## Ca3BAsO3 (space group P63/mmc, #194)
r2SCAN+D4 results
lowest zone-centre optic mode frequency (negative when imaginary): 83.19 1/cm
mean clamped-ion dielectric constant: 4.741
mean long-wavelength refractive index: 2.178
optical anisotropy Δn (ne − no): -0.124

## PtGeTe (space group Pmn21, #31)
PBEsol results
bulk modulus B: 118 GPa

## ZrCu3NiGa (space group R3m, #160)
WC results
density of states within about 0.4 eV of the Fermi energy: 0.374 states/eV per atom

## Sc2SnN (space group R-3m, #166)
r2SCAN results
remark: doubtful
free-carrier plasma energy in the ab plane: 4.678 eV
intraband plasma energy for polarisation parallel to the c axis: 1.982 eV
c-axis resistivity–mean free path product: 63.31 10⁻¹⁶ Ω m²

## In5Ga2P7 (space group I-4m2), on the lattice of In5Ga2As7
r2SCAN results
remark: without LO-TO splitting
top zone-centre optical mode: 317 1/cm

## SnGe3 (space group Imm2, #44)
PET-OMat-S (machine-learned potential) results
formation enthalpy: 0.05 eV atom⁻¹

## TiWCN (space group Pmn21, #31)
PBEsol results
average volume per atom: 10.0 Å3/atom

## Sc2AuIn (space group P4/mmm, #123), at p = 0.5 GPa
HSE06 results
calculated bandgap: 0.00 eV

## Pd2NiGa (space group P4/mmm, #123)
OFR2 results
density of states within about 0.2 eV of the Fermi energy: 0.743 states/eV per atom
⟨vF⟩: 3.018 10⁵ m/s
DOS spin polarization near EF: -50.09 %
maximum atom-resolved spin moment: 0.525 Bohr magnetons

## In3Ga2P4As (space group Imm2, #44), biaxial ε∥ = -1.5%, (001) plane
SevenNet-0 (machine-learned potential) results
energy difference ΔE with respect to the unstrained lattice: 3.141 meV per atom
mean biaxial stress (tension positive): -1.374 GPa

## Ir3Li (space group P4/mmm)
PBEsol results
lowest zone-centre optic mode frequency (negative when imaginary): 110.6 1/cm
phonon-limited in-plane resistivity ρab at 300 K: 8.669 micro-ohm cm
c-axis ρe-ph at 300 K: 12.24 micro-ohm cm
λe-ph: 0.333
electron mean free path (EMFP) at 300 K: 8.195 nm

## LiInP (space group P-3m1, #164)
HSE06 results
electron band mass: 0.33 m_0

## HfV2Rh9 (space group P-3m1, #164)
PBEsol results
bulk modulus B: 272 GPa

## NaPSe2 (space group R3m)
r2SCAN-L results
harmonic mean of the directional hole effective masses: 0.655 m_0

## TiRu2P2 (space group I4/mmm)
LDA results
average volume per atom: 13.7 Å3/atom

## CdZn3SeTe3 (space group Amm2, #38)
PBEsol results
lowest zone-centre optic mode frequency (negative when imaginary): 37.62 1/cm

## BaSnF6 (barium hexafluorostannate) (space group R-3m, #166), +1% strain applied along the [11-20] axis
PBEsol results
average volume per atom: 15.1 Å3/atom

## Ti5Cd (space group P2/m, #10)
PBEsol results
average volume per atom: 17.1 Å3/atom

## elemental bismuth-I
PBEsol results
elastic stiffness c33: 43.21 GPa
elastic stiffness c44: 10.79 GPa
Hill-averaged Poisson ratio: 0.334
polycrystalline P-wave velocity: 2.408 km s⁻¹
transverse sound velocity vt of the polycrystalline aggregate: 1.203 km s⁻¹
Debye temperature from elastic constants: 123.5 K
observed: C33 38.2 GPa (single crystal, 298 K, adiabatic), C44 11.5 GPa (trigonal, single crystal, 298 K), Poisson's ratio 0.33 (polycrystal, 295 K), longitudinal speed of sound 2.18 km/s (plate (bulk) velocity), transverse speed of sound 1.1 km/s (293 K, isotropic solid), Debye temperature 119 K (0 K)

## Ta4CN (space group C2/m, #12)
PBEsol results
lowest zone-centre optic mode frequency (negative when imaginary): 113.7 1/cm

## Ta3Nb2 (space group R-3m, #166)
r2SCAN results
lowest zone-centre optic mode frequency (negative when imaginary): 104.5 1/cm

## ZnSnBi2 (space group I-42d), +1.5% uniaxial strain along [001], other dimensions held
HSE06 results
density of states within about 0.2 eV of the Fermi energy: 0.025 states/eV per atom
energy difference ΔE with respect to the unstrained lattice: 1.420 meV per atom
σ (uniaxial, tension positive): 0.858 GPa

## Zn2CdHgS3Se (space group Pm, #6), biaxial ε∥ = -1.2%, (001) plane
LDA results
calculated bandgap: 0.36 eV

## Au2TiF6 (space group P-31m, #162)
AM05 results
lowest zone-centre optic mode frequency (negative when imaginary): 14.91 1/cm